First-principles data

tetragonal Ca2SnGeN4 (space group I-42m); r2SCAN meta-GGA; bulk modulus K: 125 GPa
Co5Rh (space group Cm); DFT (PBEsol); bulk modulus K: 240 GPa
tetragonal La-4310 (La4Ni3O10) (space group I4/mmm); r2SCAN meta-GGA; bulk modulus K: 183 GPa; vs lab value: La4Ni3O10 (monoclinic trilayer Ruddlesden-Popper, P21/c): bulk modulus 188 GPa (powder, 300 K, high-pressure synchrotron XRD)
K2NiF4-type CaNdAlO4 (space group I4mm); r2SCAN meta-GGA; bulk modulus K: 176 GPa